DFT results

optB88-vdW run on cubic SnMg₂, biaxially strained by +1.5% in the (001) plane finished: calculated energy band gap = 0.0 eV [observed: unstrained SnMg2 (antifluorite, Fm-3m): band gap = 0.21 eV (298 K)]
HSE run on ZrHf₃N₄ in Pm-3m finished: calculated energy band gap = 0.0 eV
AM05 run on zinc-blende GaAs in F-43m, at 1.5 GPa finished: calculated energy band gap = 0.6 eV [observed: GaAs (F-43m) at ambient pressure: band gap = 1.42 eV (296 K, photoluminescence peak)]
DFT-LDA run on chalcopyrite MgGeAs₂ finished: calculated energy band gap = 0.6 eV
HSE06@PBE run on Be₂TeS in P-4m2 finished: calculated energy band gap = 2.3 eV
SCAN run on SnSr₂ in Pnma finished: calculated energy band gap = 0.2 eV
PBE0@PBE run on rock-salt NaF in Fm-3m finished: calculated energy band gap = 9.3 eV [observed: band gap = 11.0 eV]
revPBE run on AuIn2 in Fm-3m finished: calculated energy band gap = 0.0 eV [observed: band gap = 0 eV (a metal, no gap)]
GGA-PBEsol run on AlSrSiH in P3m1, biaxially strained by -2.25% in the (0001) plane finished: calculated energy band gap = 0.6 eV [observed: unstrained AlSrSiH (P3m1): band gap = 0.63 eV (powder, optical absorption)]
GGA-PBEsol run on TiSiC₂ in P-4m2 finished: calculated energy band gap = 0.2 eV
HSE run on rock-salt CaSe in Fm-3m, +2% uniaxial strain along [001] finished: calculated energy band gap = 3.0 eV [observed: unstrained CaSe (NaCl type, Fm-3m): band gap = 3.85 eV (single crystal, 2 K, indirect, X conduction band to Γ valence band)]
PBE+D3(BJ) run on H2CdO2 in P-3m1 finished: calculated energy band gap = 1.6 eV [observed: H2CdO2 (P-3m1): band gap = 4.45 eV (nanostructure, 40 nm, optical absorption)]